DFT results

Boltzmann equation in the hybrid HSE06 run on Nd2O5PdPt (space group Pm), temperature: 300 finished: direction-averaged lattice thermal conductivity κ_lat at 300 K from the HSE06 phonon BTE = 6.74 W/m-K, lowest directional lattice thermal conductivity at 300 K from the Boltzmann transport equation with HSE06 = 5.79 W/m-K, anisotropy factor κ_lat(max)/κ_lat(min) at T = 300 K from the BTE with the HSE06 hybrid functional = 1.38, mean ratio of phonon linewidth to phonon frequency at 300 K from the Boltzmann equation with HSE06 force constants = 1.17 %, κ_C/(κ_P + κ_C) at 300 K (phonon BTE, HSE06) = 4.36 %
Boltzmann equation in the hybrid HSE06 run on MgNiO2 (space group R-3m), temperature: 300, grain: 20 (remark: without scattering by spins) finished: direction-averaged lattice thermal conductivity κ_lat at 300 K from the HSE06 phonon BTE = 23.98 W/m-K, lowest directional lattice thermal conductivity at 300 K from the Boltzmann transport equation with HSE06 = 20.83 W/m-K, anisotropy factor κ_lat(max)/κ_lat(min) at T = 300 K from the BTE with the HSE06 hybrid functional = 1.23, average lattice thermal conductivity at 300 K for a grain size of 20 nm (HSE06) = 9.3 W/m-K
Boltzmann equation in the hybrid HSE06 run on Ca2O5Tl2 (space group C2/m), temperature: 300 finished: direction-averaged lattice thermal conductivity κ_lat at 300 K from the HSE06 phonon BTE = 2.03 W/m-K, κ_L along the lowest-κ_L direction (HSE06, 300 K) = 1.37 W/m-K, lattice thermal conductivity anisotropy κ_max/κ_min at 300 K (HSE06) = 2.1, mean fractional phonon linewidth ⟨Γ/ω⟩ at T = 300 K from HSE06 = 5.1 %, κ_C/(κ_P + κ_C) at 300 K (phonon BTE, HSE06) = 25.60 %
Boltzmann equation in the hybrid HSE06 run on GdH2O2Y (space group P-4m2), temperature: 300 (remark: without scattering by spins) finished: direction-averaged lattice thermal conductivity κ_lat at 300 K from the HSE06 phonon BTE = 21.97 W/m-K, lowest directional lattice thermal conductivity at 300 K from the Boltzmann transport equation with HSE06 = 20.03 W/m-K, anisotropy factor κ_lat(max)/κ_lat(min) at T = 300 K from the BTE with the HSE06 hybrid functional = 1.15
Boltzmann equation in the hybrid HSE06 run on Be2PoTe (space group P-4m2), temperature: 300 finished: direction-averaged lattice thermal conductivity κ_lat at 300 K from the HSE06 phonon BTE = 48.79 W/m-K, lowest directional lattice thermal conductivity at 300 K from the Boltzmann transport equation with HSE06 = 37.53 W/m-K, anisotropy factor κ_lat(max)/κ_lat(min) at T = 300 K from the BTE with the HSE06 hybrid functional = 1.45, mean ratio of phonon linewidth to phonon frequency at 300 K from the Boltzmann equation with HSE06 force constants = 0.34 %, κ_C/(κ_P + κ_C) at 300 K (phonon BTE, HSE06) = 0.11 %
Boltzmann equation in the hybrid HSE06 run on wurtzite AlAs (space group P63mc), temperature: 300 finished: direction-averaged lattice thermal conductivity κ_lat at 300 K from the HSE06 phonon BTE = 80.66 W/m-K, lowest directional lattice thermal conductivity at 300 K from the Boltzmann transport equation with HSE06 = 79.58 W/m-K, anisotropy factor κ_lat(max)/κ_lat(min) at T = 300 K from the BTE with the HSE06 hybrid functional = 1.02, mean ratio of phonon linewidth to phonon frequency at 300 K from the Boltzmann equation with HSE06 force constants = 0.26 %, κ_C/(κ_P + κ_C) at 300 K (phonon BTE, HSE06) = 0.04 % [measured: AlAs (sphalerite, F-43m): thermal conductivity 84 W/(m K) (300 K)]
Boltzmann equation in the hybrid HSE06 run on BaMgMn2O6 (space group P-31m), temperature: 300 (remark: without scattering by spins) finished: direction-averaged lattice thermal conductivity κ_lat at 300 K from the HSE06 phonon BTE = 11.69 W/m-K, κ_L along the lowest-κ_L direction (HSE06, 300 K) = 3.66 W/m-K, lattice thermal conductivity anisotropy κ_max/κ_min at 300 K (HSE06) = 4.3
Boltzmann equation in the hybrid HSE06 run on Al5CoO18Te3 (space group Cmm2), temperature: 300 finished: direction-averaged lattice thermal conductivity κ_lat at 300 K from the HSE06 phonon BTE = 29.20 W/m-K, lowest directional lattice thermal conductivity at 300 K from the Boltzmann transport equation with HSE06 = 27.92 W/m-K, anisotropy factor κ_lat(max)/κ_lat(min) at T = 300 K from the BTE with the HSE06 hybrid functional = 1.07, mean ratio of phonon linewidth to phonon frequency at 300 K from the Boltzmann equation with HSE06 force constants = 0.58 %
Boltzmann equation in the hybrid HSE06 run on thortveitite (O7Sc2Si2) (space group C2/m), temperature: 300 finished: direction-averaged lattice thermal conductivity κ_lat at 300 K from the HSE06 phonon BTE = 10.10 W/m-K, lowest directional lattice thermal conductivity at 300 K from the Boltzmann transport equation with HSE06 = 9.06 W/m-K, anisotropy factor κ_lat(max)/κ_lat(min) at T = 300 K from the BTE with the HSE06 hybrid functional = 1.23, mean ratio of phonon linewidth to phonon frequency at 300 K from the Boltzmann equation with HSE06 force constants = 1.73 %, κ_C/(κ_P + κ_C) at 300 K (phonon BTE, HSE06) = 4.15 % [measured: thermal conductivity 9.3 W/(m K) (polycrystal, 295 K, steady-state thermoreflectance)]
Boltzmann equation in the hybrid HSE06 run on LiIn2PTe2 (space group I-4m2), temperature: 300 finished: direction-averaged lattice thermal conductivity κ_lat at 300 K from the HSE06 phonon BTE = 8.81 W/m-K, lowest directional lattice thermal conductivity at 300 K from the Boltzmann transport equation with HSE06 = 3.47 W/m-K, anisotropy factor κ_lat(max)/κ_lat(min) at T = 300 K from the BTE with the HSE06 hybrid functional = 3.31, mean ratio of phonon linewidth to phonon frequency at 300 K from the Boltzmann equation with HSE06 force constants = 0.82 %, κ_C/(κ_P + κ_C) at 300 K (phonon BTE, HSE06) = 0.63 %
Boltzmann equation in the hybrid HSE06 run on PtS (space group P42/m), temperature: 300 finished: direction-averaged lattice thermal conductivity κ_lat at 300 K from the HSE06 phonon BTE = 42.08 W/m-K, lowest directional lattice thermal conductivity at 300 K from the Boltzmann transport equation with HSE06 = 38.99 W/m-K, anisotropy factor κ_lat(max)/κ_lat(min) at T = 300 K from the BTE with the HSE06 hybrid functional = 1.12, mean ratio of phonon linewidth to phonon frequency at 300 K from the Boltzmann equation with HSE06 force constants = 0.10 %
Boltzmann equation in the hybrid HSE06 run on CsHfO3Rb (space group Pnma), temperature: 300 finished: direction-averaged lattice thermal conductivity κ_lat at 300 K from the HSE06 phonon BTE = 1.18 W/m-K, lowest directional lattice thermal conductivity at 300 K from the Boltzmann transport equation with HSE06 = 0.72 W/m-K, anisotropy factor κ_lat(max)/κ_lat(min) at T = 300 K from the BTE with the HSE06 hybrid functional = 2.73, mean ratio of phonon linewidth to phonon frequency at 300 K from the Boltzmann equation with HSE06 force constants = 4.47 %, κ_C/(κ_P + κ_C) at 300 K (phonon BTE, HSE06) = 19.90 %
Boltzmann equation in the hybrid HSE06 run on zircon-type O4SiZr, temperature: 300 finished: direction-averaged lattice thermal conductivity κ_lat at 300 K from the HSE06 phonon BTE = 20.85 W/m-K, lowest directional lattice thermal conductivity at 300 K from the Boltzmann transport equation with HSE06 = 19.45 W/m-K, anisotropy factor κ_lat(max)/κ_lat(min) at T = 300 K from the BTE with the HSE06 hybrid functional = 1.22, mean ratio of phonon linewidth to phonon frequency at 300 K from the Boltzmann equation with HSE06 force constants = 0.90 %, κ_C/(κ_P + κ_C) at 300 K (phonon BTE, HSE06) = 1.94 % [measured: thermal conductivity 6.1 W/(m K) (zircon, ceramic)]
Boltzmann equation in the hybrid HSE06 run on Be2CoCuO4 (space group P-3m1), temperature: 300 finished: direction-averaged lattice thermal conductivity κ_lat at 300 K from the HSE06 phonon BTE = 124.83 W/m-K, lowest directional lattice thermal conductivity at 300 K from the Boltzmann transport equation with HSE06 = 62.89 W/m-K, anisotropy factor κ_lat(max)/κ_lat(min) at T = 300 K from the BTE with the HSE06 hybrid functional = 2.48, mean ratio of phonon linewidth to phonon frequency at 300 K from the Boltzmann equation with HSE06 force constants = 0.33 %, κ_C/(κ_P + κ_C) at 300 K (phonon BTE, HSE06) = 0.12 %
Boltzmann equation in the hybrid HSE06 run on AlNb3O6 (space group P6322), temperature: 300 finished: direction-averaged lattice thermal conductivity κ_lat at 300 K from the HSE06 phonon BTE = 23.08 W/m-K, κ_L along the lowest-κ_L direction (HSE06, 300 K) = 12.6 W/m-K, anisotropy factor κ_lat(max)/κ_lat(min) at T = 300 K from the BTE with the HSE06 hybrid functional = 2.24, mean ratio of phonon linewidth to phonon frequency at 300 K from the Boltzmann equation with HSE06 force constants = 0.74 %, κ_C/(κ_P + κ_C) at 300 K (phonon BTE, HSE06) = 1.86 %
Boltzmann equation in the hybrid HSE06 run on La3Bi2ThHO3 (space group Pmm2), temperature: 300 finished: direction-averaged lattice thermal conductivity κ_lat at 300 K from the HSE06 phonon BTE = 4.38 W/m-K, lowest directional lattice thermal conductivity at 300 K from the Boltzmann transport equation with HSE06 = 2.03 W/m-K, anisotropy factor κ_lat(max)/κ_lat(min) at T = 300 K from the BTE with the HSE06 hybrid functional = 2.81, mean ratio of phonon linewidth to phonon frequency at 300 K from the Boltzmann equation with HSE06 force constants = 1.50 %, κ_C/(κ_P + κ_C) at 300 K (phonon BTE, HSE06) = 2.00 %
Boltzmann equation in the hybrid HSE06 run on HoO6Ta3 (space group P6322), temperature: 300 finished: direction-averaged lattice thermal conductivity κ_lat at 300 K from the HSE06 phonon BTE = 28.29 W/m-K, κ_L along the lowest-κ_L direction (HSE06, 300 K) = 9.01 W/m-K, lattice thermal conductivity anisotropy κ_max/κ_min at 300 K (HSE06) = 4.2, mean fractional phonon linewidth ⟨Γ/ω⟩ at T = 300 K from HSE06 = 0.5 %, κ_C/(κ_P + κ_C) at 300 K (phonon BTE, HSE06) = 1.14 %
Boltzmann equation in the hybrid HSE06 run on Mg2Sn(CN2)N2 (space group P-3m1), temperature: 300 finished: direction-averaged lattice thermal conductivity κ_lat at 300 K from the HSE06 phonon BTE = 12.64 W/m-K, lowest directional lattice thermal conductivity at 300 K from the Boltzmann transport equation with HSE06 = 8.22 W/m-K, anisotropy factor κ_lat(max)/κ_lat(min) at T = 300 K from the BTE with the HSE06 hybrid functional = 1.81, mean ratio of phonon linewidth to phonon frequency at 300 K from the Boltzmann equation with HSE06 force constants = 1.78 %, κ_C/(κ_P + κ_C) at 300 K (phonon BTE, HSE06) = 2.38 %
Boltzmann equation in the hybrid HSE06 run on InAl3N4 (space group Pmn21), temperature: 300, grain: 20 finished: direction-averaged lattice thermal conductivity κ_lat at 300 K from the HSE06 phonon BTE = 79.52 W/m-K, lowest directional lattice thermal conductivity at 300 K from the Boltzmann transport equation with HSE06 = 71.49 W/m-K, anisotropy factor κ_lat(max)/κ_lat(min) at T = 300 K from the BTE with the HSE06 hybrid functional = 1.17, mean ratio of phonon linewidth to phonon frequency at 300 K from the Boltzmann equation with HSE06 force constants = 0.30 %, κ_C/(κ_P + κ_C) at 300 K (phonon BTE, HSE06) = 0.00 %, average lattice thermal conductivity at 300 K for a grain size of 20 nm (HSE06) = 9.2 W/m-K
Boltzmann equation in the hybrid HSE06 run on Te4Tl2Zn3 (space group C2/c), temperature: 300 finished: direction-averaged lattice thermal conductivity κ_lat at 300 K from the HSE06 phonon BTE = 0.47 W/m-K, lowest directional lattice thermal conductivity at 300 K from the Boltzmann transport equation with HSE06 = 0.43 W/m-K, anisotropy factor κ_lat(max)/κ_lat(min) at T = 300 K from the BTE with the HSE06 hybrid functional = 1.22, mean ratio of phonon linewidth to phonon frequency at 300 K from the Boltzmann equation with HSE06 force constants = 5.37 %, κ_C/(κ_P + κ_C) at 300 K (phonon BTE, HSE06) = 30.17 %
Boltzmann equation in the hybrid HSE06 run on ZnGa2SnP4 (space group I-42m), temperature: 300 finished: direction-averaged lattice thermal conductivity κ_lat at 300 K from the HSE06 phonon BTE = 50.37 W/m-K, lowest directional lattice thermal conductivity at 300 K from the Boltzmann transport equation with HSE06 = 49.38 W/m-K, anisotropy factor κ_lat(max)/κ_lat(min) at T = 300 K from the BTE with the HSE06 hybrid functional = 1.03, mean ratio of phonon linewidth to phonon frequency at 300 K from the Boltzmann equation with HSE06 force constants = 0.40 %, κ_C/(κ_P + κ_C) at 300 K (phonon BTE, HSE06) = 0.17 %
Boltzmann equation in the hybrid HSE06 run on HfSnO4 (space group Cmmm), temperature: 300 finished: direction-averaged lattice thermal conductivity κ_lat at 300 K from the HSE06 phonon BTE = 33.66 W/m-K, κ_L along the lowest-κ_L direction (HSE06, 300 K) = 25.3 W/m-K, anisotropy factor κ_lat(max)/κ_lat(min) at T = 300 K from the BTE with the HSE06 hybrid functional = 1.88, mean ratio of phonon linewidth to phonon frequency at 300 K from the Boltzmann equation with HSE06 force constants = 1.02 %, κ_C/(κ_P + κ_C) at 300 K (phonon BTE, HSE06) = 1.04 %
Boltzmann equation in the hybrid HSE06 run on HfO2 (space group Pbcn), temperature: 300, grain: 20 finished: direction-averaged lattice thermal conductivity κ_lat at 300 K from the HSE06 phonon BTE = 14.36 W/m-K, lowest directional lattice thermal conductivity at 300 K from the Boltzmann transport equation with HSE06 = 10.75 W/m-K, anisotropy factor κ_lat(max)/κ_lat(min) at T = 300 K from the BTE with the HSE06 hybrid functional = 1.52, mean ratio of phonon linewidth to phonon frequency at 300 K from the Boltzmann equation with HSE06 force constants = 1.30 %, κ_C/(κ_P + κ_C) at 300 K (phonon BTE, HSE06) = 2.00 %, average lattice thermal conductivity at 300 K for a grain size of 20 nm (HSE06) = 5.4 W/m-K [measured: HfO2 (monoclinic, P21/c): thermal conductivity 1.14 W/(m K)]
Boltzmann equation in the hybrid HSE06 run on La3VO6 (space group Cmc21), temperature: 300 (remark: without scattering by spins) finished: direction-averaged lattice thermal conductivity κ_lat at 300 K from the HSE06 phonon BTE = 2.31 W/m-K, lowest directional lattice thermal conductivity at 300 K from the Boltzmann transport equation with HSE06 = 1.74 W/m-K, anisotropy factor κ_lat(max)/κ_lat(min) at T = 300 K from the BTE with the HSE06 hybrid functional = 1.72
Boltzmann equation in the hybrid HSE06 run on Ba3Lu2O9Y2 (space group R3), temperature: 300 finished: direction-averaged lattice thermal conductivity κ_lat at 300 K from the HSE06 phonon BTE = 1.30 W/m-K, lowest directional lattice thermal conductivity at 300 K from the Boltzmann transport equation with HSE06 = 1.18 W/m-K, anisotropy factor κ_lat(max)/κ_lat(min) at T = 300 K from the BTE with the HSE06 hybrid functional = 1.31, mean fractional phonon linewidth ⟨Γ/ω⟩ at T = 300 K from HSE06 = 6.6 %, HSE06 coherence fraction κ_C/(κ_P + κ_C) at 300 K = 38 %
Boltzmann equation in the hybrid HSE06 run on AgAsInP3Si2 (space group P1), temperature: 300, grain: 50 finished: direction-averaged lattice thermal conductivity κ_lat at 300 K from the HSE06 phonon BTE = 9.97 W/m-K, lowest directional lattice thermal conductivity at 300 K from the Boltzmann transport equation with HSE06 = 9.15 W/m-K, anisotropy factor κ_lat(max)/κ_lat(min) at T = 300 K from the BTE with the HSE06 hybrid functional = 1.16, mean ratio of phonon linewidth to phonon frequency at 300 K from the Boltzmann equation with HSE06 force constants = 0.91 %, κ_C/(κ_P + κ_C) at 300 K (phonon BTE, HSE06) = 0.58 %, average lattice thermal conductivity at 300 K for a grain size of 50 nm (HSE06) = 2.5 W/m-K
Boltzmann equation in the hybrid HSE06 run on Cs2SrSiS4 (space group P21/c), temperature: 300 finished: direction-averaged lattice thermal conductivity κ_lat at 300 K from the HSE06 phonon BTE = 0.38 W/m-K, lowest directional lattice thermal conductivity at 300 K from the Boltzmann transport equation with HSE06 = 0.32 W/m-K, anisotropy factor κ_lat(max)/κ_lat(min) at T = 300 K from the BTE with the HSE06 hybrid functional = 1.39, mean ratio of phonon linewidth to phonon frequency at 300 K from the Boltzmann equation with HSE06 force constants = 4.55 %, κ_C/(κ_P + κ_C) at 300 K (phonon BTE, HSE06) = 38.26 %
Boltzmann equation in the hybrid HSE06 run on GaO4Sb (space group P-421m), temperature: 300 finished: direction-averaged lattice thermal conductivity κ_lat at 300 K from the HSE06 phonon BTE = 24.58 W/m-K, κ_L along the lowest-κ_L direction (HSE06, 300 K) = 23.5 W/m-K, anisotropy factor κ_lat(max)/κ_lat(min) at T = 300 K from the BTE with the HSE06 hybrid functional = 1.13, mean ratio of phonon linewidth to phonon frequency at 300 K from the Boltzmann equation with HSE06 force constants = 1.09 %, κ_C/(κ_P + κ_C) at 300 K (phonon BTE, HSE06) = 1.56 %
Boltzmann equation in the hybrid HSE06 run on NiPtO3 (space group R3c), temperature: 300 (remark: without scattering by spins) finished: direction-averaged lattice thermal conductivity κ_lat at 300 K from the HSE06 phonon BTE = 45.29 W/m-K, lowest directional lattice thermal conductivity at 300 K from the Boltzmann transport equation with HSE06 = 42.70 W/m-K, anisotropy factor κ_lat(max)/κ_lat(min) at T = 300 K from the BTE with the HSE06 hybrid functional = 1.18
Boltzmann equation in the hybrid HSE06 run on KLa3Se6Tl2 (space group P-3m1), temperature: 300 finished: direction-averaged lattice thermal conductivity κ_lat at 300 K from the HSE06 phonon BTE = 1.06 W/m-K, lowest directional lattice thermal conductivity at 300 K from the Boltzmann transport equation with HSE06 = 0.51 W/m-K, anisotropy factor κ_lat(max)/κ_lat(min) at T = 300 K from the BTE with the HSE06 hybrid functional = 2.62, mean fractional phonon linewidth ⟨Γ/ω⟩ at T = 300 K from HSE06 = 3.4 %, κ_C/(κ_P + κ_C) at 300 K (phonon BTE, HSE06) = 12.13 %
Boltzmann equation in the hybrid HSE06 run on O7Sc3Ta (space group Cm), temperature: 300 finished: direction-averaged lattice thermal conductivity κ_lat at 300 K from the HSE06 phonon BTE = 2.85 W/m-K, mean fractional phonon linewidth ⟨Γ/ω⟩ at T = 300 K from HSE06 = 7.4 %, κ_C/(κ_P + κ_C) at 300 K (phonon BTE, HSE06) = 21.06 %
Boltzmann equation in the hybrid HSE06 run on chalcopyrite-type N2NaP, temperature: 300 finished: direction-averaged lattice thermal conductivity κ_lat at 300 K from the HSE06 phonon BTE = 16.08 W/m-K, κ_L along the lowest-κ_L direction (HSE06, 300 K) = 14.6 W/m-K, anisotropy factor κ_lat(max)/κ_lat(min) at T = 300 K from the BTE with the HSE06 hybrid functional = 1.15, mean ratio of phonon linewidth to phonon frequency at 300 K from the Boltzmann equation with HSE06 force constants = 1.37 %, κ_C/(κ_P + κ_C) at 300 K (phonon BTE, HSE06) = 2.45 %